DFT results

Crystal  Symmetry  Case  Theory  Remark  Result  experiment
L10 PtZn  P4/mmm  -  GGA-PBE  doubtful  c lattice constant 3.514 angstrom  a = 2.864, c = 3.51 Å (diffraction)
tetragonal MoTiTe4  P4/mmm  +1.5% biaxial strain parallel to (001)  GGA-PBEsol  -  density of electronic states g(E) within roughly 0.2 eV on either side of the Fermi level 1.081 states/eV per atom; spin polarization near the Fermi level 8.02 %; maximum local spin moment 1.295 Bohr magnetons; strain energy 2.485 meV atom⁻¹; direction-averaged in-plane stress σ_ip (positive for tension) 1.279 GPa  -
orthorhombic NbTi3Si4  Pmmm  +1.5% biaxial strain parallel to (100)  GGA-PBE  -  density of electronic states g(E) within roughly 0.2 eV on either side of the Fermi level 0.625 states/eV per atom; strain energy 4.073 meV atom⁻¹; direction-averaged in-plane stress σ_ip (positive for tension) 2.986 GPa  -
orthorhombic lithium metasilicate  Cmc21  -  r²SCAN  -  lattice constant a 9.364 angstrom; lattice parameter b 5.356 angstrom; c lattice constant 4.642 angstrom; calculated density 2.567 g/cm^3; ⟨d_NN⟩ 1.718 angstrom; distance from oxygen to the closest atom in its first coordination shell 1.596 angstrom  a = 9.36, b = 5.395, c = 4.675 Å (diffraction, on the paper's own axes), density = 2.52 g/cm³
tetragonal strontium aluminum niobate  P4/mmm  under uniaxial strain of +0.75% in the [100] direction  GGA-PBE  -  hole eff. mass (directional harmonic avg.) 1.253 m₀; strain energy 0.642 meV atom⁻¹; uniaxial stress (+ tensile, − compressive) 2.207 GPa  -
rhombohedral indium monosulfide  R3m  -  optB88-vdW  -  isotropic shear modulus μ (Hill approximation) 16.48 GPa; Young's modulus (Voigt–Reuss–Hill average) 41.81 GPa; second-order elastic constant C11 72.76 GPa; second-order elastic constant C12 23.98 GPa; second-order elastic constant C13 14.79 GPa  -
monoclinic InAl3Sb4  Pm  -  PET-MAD-S 1.6 (machine-learned potential)  -  formation energy -0.24 eV atom⁻¹  -
rhombohedral La4Zr3O12  R-3  +1.6% biaxial strain parallel to (10-10)  PBE0@PBE  -  calculated bandgap 6.69 eV  -
trigonal HfNb3S8  P-3m1  -  r²SCAN  -  density of electronic states g(E) within roughly 0.4 eV on either side of the Fermi level 0.431 states/eV per atom  -
tetragonal Ba2RuNbO6  P4/mmm  under uniaxial strain of +1% in the [110] direction  r²SCAN  -  V/N 13.5 Å3/atom  -
tetragonal TaCoCuAl  P4mm  -  GGA-PBE  without LO-TO splitting  highest phonon wavenumber at q = 0 (without LO–TO splitting) 311 1/cm  -
Zn2GaSc3O8  R-3m  -  GGA-PBEsol  without LO-TO splitting  highest phonon wavenumber at q = 0 (without LO–TO splitting) 638 1/cm  -
1T-PtSe2  P-3m1  at 1 GPa  PBE+D3(BJ)  -  density of electronic states g(E) within roughly 0.2 eV on either side of the Fermi level 0.250 states/eV per atom  -
C40 TaSi2  P6422  +3% uniaxial strain along [1-100]  GGA-PBE  -  density of electronic states g(E) within roughly 0.2 eV on either side of the Fermi level 0.340 states/eV per atom  -
CsGaTe2  C2/c  -3% biaxial strain in the (010) plane  PBE+D3(BJ)  -  calculated smallest direct gap 1.516 eV  -
TaInS2  P63/mmc  -  GGA-PBEsol  -  density of electronic states g(E) within roughly 0.2 eV on either side of the Fermi level 0.361 states/eV per atom  -
tetragonal La2ScTiO6  P4/mmm  at 8 GPa  LAK  doubtful  magnetic moment 0.06 Bohr magnetons per atom  -
zinc-blende GaAs  F-43m  +1.5% biaxial strain in the (001) plane  GFN1-xTB (tight binding)  -  strain energy 2.654 meV atom⁻¹; direction-averaged in-plane stress σ_ip (positive for tension) 1.163 GPa  -
CoCuAl3  P3m1  +2% biaxial strain in the (11-20) plane, other dimensions held  GGA-PBEsol  doubtful  strain energy 10.62 meV atom⁻¹  -
wurtzite zinc selenide  -  +1.5% biaxial strain parallel to (0001)  GGA-PBE  -  calculated smallest direct gap 1.117 eV  unstrained ZnSe (wurtzite, P63mc): band gap = 2.8 eV (0 K, direct)
trigonal cadmium sulfide  P3m1  +3% (0001) biaxial strain, out-of-plane dimension fixed  Stillinger-Weber (force field)  -  strain energy 20.37 meV atom⁻¹; direction-averaged in-plane stress σ_ip (positive for tension) 4.152 GPa  -
tetragonal LaYAl2O6  P4/mmm  -  GGA-PBEsol  doubtful  hole eff. mass (directional harmonic avg.) 0.832 m₀  -
monoclinic CuAsBr2I2  P2/m  at 1.5 GPa  LDA+U  -  V/N 25.5 Å3/atom  -
ScNbP2  Pmc21  -  MACE-MPA-0 (machine-learned potential)  -  bulk modulus 139 GPa  -